| Crystal | Symmetry | Case | Theory | Remark | Calculated bandgap [eV] | expt. |
|---|---|---|---|---|---|---|
| K2CdTiO4 | I-4 | +3.38% shear strain between [001] and [110] | evGW0@PBEsol | - | 4.83 | - |
| MoW₂ | Cmcm | - | TM | - | 0.00 | - |
| CoCuRh₄Ru₂ | C222 | - | HSE06 hybrid DFT | - | 0.00 | - |
| C₂₆H₂₈N₄O₂ | P2₁/c | at 1 gigapascals | mBEEF | - | 2.23 | - |
| Al₄As₄GaInN₂ | C2/m | - | HSE06 hybrid DFT | - | 0.00 | - |
| Ag2HfS2Se | C2/m | - | HSE06 hybrid DFT | - | 1.81 | - |
| S₂Sn₃Te | Immm | at the lattice parameters of Pb₃S₂Te | r2SCAN meta-GGA | - | 0.00 | - |
| B19 AuTi | - | +1.5% [010] uniaxial strain, lateral dimensions fixed | r2SCAN meta-GGA | - | 0.00 | - |
| IrMnNiV | Pmmm | at the lattice parameters of VMnIrRh | N12 | doubtful | 0.00 | - |
| CeCoSi | P4/nmm | +1.5% uniaxial strain along [001], other dimensions held | DFT (PBEsol) | - | 0.00 | unstrained CeCoSi (P4/nmm): band gap 0 eV (a metal, no gap) |
| In₅LuRh | P4/mmm | at the lattice parameters of ScRhIn₅ | MS1 | - | 0.00 | - |
| Bi₂O₂Te | I4/mmm | biaxially strained by +2.4% in the (100) plane, cell otherwise fixed | SCAN+rVV10 | - | 0.00 | - |